Computed values

## W3VSi8 (Cmmm)
rev-vdW-DF2 results
remark: doubtful: it includes the strain energy of another functional's geometry
formation energy: -0.31 eV atom⁻¹

## MgCdMo2O8 (P2)
r²SCAN results
V/N: 11.7 Å³ per atom

## Zn2Ge2As3P (C2)
MACE-MPA-0 (machine-learned potential) results
lowest ω_opt(Γ) (< 0 if imaginary): 75.32 cm-1

## WRu4NiAl2 (R-3m), +2.4% equibiaxial strain in (10-10)
r²SCAN results
a: 4.221 Å
lattice parameter c: 21.12 Å
calculated density: 10.50 g/cm³
⟨d_NN⟩: 2.560 Å
shortest center-to-vertex distance in the Ru coordination polyhedron: 2.545 Å
maximum first-shell Ru–neighbour separation r_max: 3.042 Å

## YFeI (P-3m1), fixed YGaI cell
HSE06+D3(BJ) results
near-Fermi-level density of states (DOS, window half-width ≈ 0.2 eV): 0.257 states/eV per atom
spin polarization around the Fermi energy: -50.57 %
maximum site-projected spin moment: 2.878 μ_B

## Pb4H6Cl10Si4 (P-1)
GLLB-SC results
electron band mass: 1.51 m0

## BiAs7Te12 (Pm)
LC-ωPBE results
computed energy gap: 2.72 eV

## Nb2Ag (P4/nmm)
PBEsol results
V/N: 17.3 Å³ per atom

## YSb2 (P4/nmm)
r²SCAN results
formation energy: -0.79 eV atom⁻¹

## TiSnPtS6 (R3), -1% equibiaxial strain in (0001)
HSE06+D3 results
relative change in the (0001) interplanar spacing: 0.883 %

## alpha-AgGaO2 (R-3m), +2.25% biaxial strain in the (0001) plane
PBEsol results
computed E_g (direct): 1.826 eV
experiment: unstrained AgGaO2 (Pna21): band gap = 2.2 eV (powder)

## LuScSe2 (P-3m1)
r²SCAN results
V/N: 21.4 Å³ per atom

## Pd3Sn (Fm-3m), fixed Ni3Sn cell
HSE06 results
computed energy gap: 0.00 eV

## C18H10I2N2 (P2_1/c)
MVS results
electron band mass: 3.31 m0

## Ag3LaGa2O6 (C2/m)
r2SCANh+SOC results
computed E_g (direct): 2.129 eV

## A15 Nb3Si
LDA results
near-Fermi-level density of states (DOS, window half-width ≈ 0.2 eV): 1.279 states/eV per atom

## Sc3InO (Pm-3m), +1.5% [111] uniaxial strain, lateral dimensions fixed
r²SCAN results
⟨d_NN⟩: 2.415 Å
shortest center-to-vertex distance in the O coordination polyhedron: 2.233 Å
maximum first-shell O–neighbour separation r_max: 2.233 Å

## Y6Cu4AgAu (I4/mmm)
r²SCAN results
bulk modulus K: 77 GPa

## Ni2CoGaO6 (R3), +3% biaxial strain in (0001), no Poisson relaxation
r²SCAN results
⟨d_NN⟩: 1.933 Å
shortest center-to-vertex distance in the Ni coordination polyhedron: 1.909 Å
maximum first-shell Ni–neighbour separation r_max: 2.109 Å

## alpha-O (C2/m)
LDA results
maximum site-projected spin moment: 1.000 μ_B

## TaPt2S3Se3 (Cm), +3.6% equibiaxial strain in (100)
r2SCAN+D3(BJ) results
a: 12.57 Å
lattice parameter b: 3.680 Å
lattice parameter c: 8.685 Å
calculated density: 7.860 g/cm³
⟨d_NN⟩: 2.422 Å
shortest center-to-vertex distance in the Ta coordination polyhedron: 2.329 Å

## YAgCuPb (F-43m)
PET-OMat-S (machine-learned potential) results
lowest ω_opt(Γ) (< 0 if imaginary): 90.18 cm-1

## Na2AuCoO4 (Pm), at 6 GPa
r²SCAN results
maximum site-projected spin moment: 1.573 μ_B

## Hf2NbMn3 (R-3m)
vdW-DF-C09 results
magnetic moment per atom: 0.45 μ_B/atom

## W3Ni4 (I4/mmm)
r²SCAN results
near-Fermi-level density of states (DOS, window half-width ≈ 0.2 eV): 0.896 states/eV per atom

## TiIrCoCu (F-43m)
MACE-MPA-0 (machine-learned potential) results
lowest ω_opt(Γ) (< 0 if imaginary): 159.4 cm-1

## TiWS2Se2 (P-3m1), +0.5% equibiaxial strain in (0001)
HISS results
near-Fermi-level density of states (DOS, window half-width ≈ 0.4 eV): 0.166 states/eV per atom

## Y2Li2In (P4/mbm)
r2SCAN-L results
remark: doubtful
near-Fermi-level density of states (DOS, window half-width ≈ 0.2 eV): 1.020 states/eV per atom

## Si2CP4 (Aea2)
r²SCAN results
V/N: 21.0 Å³ per atom

## Cu2CdSnTe4 (Aem2)
BEEF-vdW results
V/N: 32.3 Å³ per atom

## ZnAl2GeO6 (P-3m1)
r2SCAN+D3(BJ) results
V/N: 10.5 Å³ per atom

## Y2S2Te (I4/mmm), fixed Bi2S2Te cell
WC results
remark: doubtful: the gap is so narrow that the bands may be crossed or inverted
computed energy gap: 0.13 eV